First-principles data

- RuTiZrPb3O9 (#38): HSE06 electronic density of states near the Fermi level (within about 0.4 eV) 0.063 states/eV per atom, spin polarization near the Fermi level -99.99 %, largest local magnetic moment (spin contribution) 1.251 Bohr magnetons
- IrLa4O7 (#12), pressurized to 6 GPa: PBEsol electronic density of states near the Fermi level (within about 0.4 eV) 0.224 states/eV per atom
- VMoGe3As (Cm): HSE06 electronic density of states near the Fermi level (within about 0.4 eV) 0.205 states/eV per atom
- In2Cu4TiSc (#123), P4/mmm ordered phase, 100% dissimilar pairs: PBEsol electronic density of states near the Fermi level (within about 0.4 eV) 0.350 states/eV per atom
- Sc3As4 (I-43d), on the lattice of U3As4: HSEsol electronic density of states near the Fermi level (within about 0.4 eV) 0.571 states/eV per atom
- Sb3AsTe3 (#166): r2SCAN+D3(BJ) (remark: doubtful) electronic density of states near the Fermi level (within about 0.4 eV) 0.209 states/eV per atom
- Pb3Ge12Si (#160): optPBE-vdW electronic density of states near the Fermi level (within about 0.4 eV) 0.123 states/eV per atom
- RuNb11 (#71), ε_[010] = -1.5%, uniaxial: PBEsol electronic density of states near the Fermi level (within about 0.4 eV) 1.082 states/eV per atom, strain-induced change in total energy 2.896 meV per atom, applied uniaxial stress (σ > 0 for tension) -3.147 GPa
- TaW4MoAs6 (P3m1), -0.8% uniaxial strain along [0001]: PBEsol electronic density of states near the Fermi level (within about 0.4 eV) 0.971 states/eV per atom, strain-induced change in total energy 0.988 meV per atom, applied uniaxial stress (σ > 0 for tension) -1.936 GPa
- NpB2 (#191): AM05 electronic density of states near the Fermi level (within about 0.4 eV) 1.067 states/eV per atom, largest local magnetic moment (spin contribution) 1.458 Bohr magnetons
- Nb8Ni3Ru (C2/m): PBEsol electronic density of states near the Fermi level (within about 0.4 eV) 0.979 states/eV per atom, GH 50.58 GPa, E_VRH 140.1 GPa, Poisson's ratio (Voigt–Reuss–Hill average) 0.385, longitudinal wave speed cL in a polycrystal 5.429 km/s, aggregate shear-wave velocity VS 2.349 km/s
- Ni2Mo3O8 (P63mc), +2% uniaxial strain along [0001]: r2SCAN (remark: doubtful: a label or description may not fit the structure that was computed) electronic density of states near the Fermi level (within about 0.4 eV) 0.249 states/eV per atom, spin polarization near the Fermi level -68.95 %, largest local magnetic moment (spin contribution) 1.652 Bohr magnetons, strain-induced change in total energy 1.977 meV per atom, applied uniaxial stress (σ > 0 for tension) 3.285 GPa; vs measured: unstrained Ni2Mo3O8 (hexagonal, polar honeycomb M2Mo3O8 type, P63mc): ordered moment 1.1 μB (single crystal, for Ni, 2 K, single-crystal neutron diffraction)
- Sn2NbZr2Se10 (#156): r2SCAN+rVV10 electronic density of states near the Fermi level (within about 0.4 eV) 0.201 states/eV per atom
- NbGe7C8 (P3m1): LDA (remark: doubtful: the average over energy may be far from the value at the Fermi level itself, and can even change the other way) electronic density of states near the Fermi level (within about 0.4 eV) 0.126 states/eV per atom
- Au3CuHf4Ge8 (#121): PBEsol electronic density of states near the Fermi level (within about 0.4 eV) 0.390 states/eV per atom
- W3ZrS6Te2 (Imm2), +1% uniaxial strain along [001]: r2SCAN+D3(BJ) electronic density of states near the Fermi level (within about 0.4 eV) 0.366 states/eV per atom, strain-induced change in total energy 1.055 meV per atom, applied uniaxial stress (σ > 0 for tension) 1.659 GPa